Computed values

tetragonal Ca₂RhPd₃Ga₄ in #115 was studied in DFT-r2SCAN, where its E_form equals -0.8 eV/atom.
Within r²SCAN+rVV10, orthorhombic ordered Cs₀.₂₅Rb₀.₇₅Br in #65 is found to have an E_form of -2.0 eV/atom.
Ta4Nb3Mo2 in P-1 was studied in DFT-r2SCAN, where its E_form equals -0.1 eV/atom.
tetragonal Ni₂PtZn in #139 was studied in DFT-r2SCAN, where its E_form equals -0.2 eV/atom.
In experiments on CuSbS2 (Pnma), the formation enthalpy is -126.9 kJ/mol, or -0.3288 eV/atom (powder, 298 K, EMF with a Cu+ solid electrolyte). Within r²SCAN+rVV10, orthorhombic CuSbS₂ in #62 is found to have an E_form of -0.2 eV/atom.
tetragonal LaNi₂SnGe in #129 was studied in DFT-r2SCAN, where its E_form equals -0.6 eV/atom.
tetragonal Zr₅AlPb₂ in #140 was studied in DFT-r2SCAN, where its E_form equals -0.4 eV/atom.
Within DFT-r2SCAN, NbPd2Au6 in C2/m is found to have an E_form of -0.1 eV/atom.
tetragonal Ni₃Zn₂Al in #123 was studied in DFT-r2SCAN, where its E_form equals -0.4 eV/atom.
cubic Cr₃Ir₂N in #213 was studied in DFT-r2SCAN, where its E_form equals -0.3 eV/atom.
Within DFT-r2SCAN, monoclinic Ti₄GaSn in #12 is found to have an E_form of -0.4 eV/atom.
Within DFT-r2SCAN, tetragonal Y₃AgZn₂ in #123 is found to have an E_form of -0.4 eV/atom.
tetragonal YCo₂As₂ in #139 was studied in DFT-r2SCAN, where its E_form equals -0.7 eV/atom.
C6H6N2O5 in P-1 was studied in r²SCAN+rVV10, where its E_form equals -0.5 eV/atom.
Within DFT-r2SCAN, Cr9CoB6 in I4/m is found to have an E_form of -0.3 eV/atom.
Within DFT-r2SCAN, monoclinic Ba₃F₈ in #8 is found to have an E_form of -3.4 eV/atom.
Within r²SCAN+U, SrCa2CoF8 in P2/m is found to have an E_form of -3.7 eV/atom.
Sr6PdAu2N in P21/c was studied in DFT-r2SCAN, where its E_form equals -0.6 eV/atom.
triclinic Cu₂C₄N₂H₃SCl in #2 was studied in r²SCAN+rVV10, where its E_form equals -0.1 eV/atom.
Within DFT-r2SCAN, orthorhombic TaMoIrPt in #47 is found to have an E_form of -0.6 eV/atom.
Within r²SCAN+rVV10, monoclinic Ba₆AuI₃Br₂ in #12 is found to have an E_form of -1.6 eV/atom.
rhombohedral Hg₃In₂Se₅S in #146 was studied in r²SCAN+rVV10, where its E_form equals -0.4 eV/atom.
triclinic (C₄H₆O₄)(CH₄N₂S)₂ in #2 was studied in r²SCAN+rVV10, where its E_form equals -0.4 eV/atom.
Within r²SCAN+rVV10, monoclinic RbAgZrSe₂S in #11 is found to have an E_form of -1.3 eV/atom.
Within DFT-r2SCAN, orthorhombic La₄RhSn₈ in #25 is found to have an E_form of -0.7 eV/atom.
Within r²SCAN+rVV10, Ba6Rh2AsI3 in C2/m is found to have an E_form of -1.2 eV/atom.
Within DFT-r2SCAN, cubic Ti₆ZnIn in #200 is found to have an E_form of -0.1 eV/atom.
Within DFT-r2SCAN, rhombohedral Mg₄PtCu₂ in #166 is found to have an E_form of -0.3 eV/atom.
tetragonal HfTa₂Mn₃ in #123 was studied in DFT-r2SCAN, where its E_form equals -0.1 eV/atom.
cubic Sc₁₂Ni₆P in #204 was studied in DFT-r2SCAN, where its E_form equals -0.4 eV/atom.
tetragonal Cu₂Au₄Zn in #139 was studied in DFT-r2SCAN, where its E_form equals -0.1 eV/atom.
K3AgCo2Br8 in P-3m1 was studied in r²SCAN+U+rVV10, where its E_form equals -1.1 eV/atom.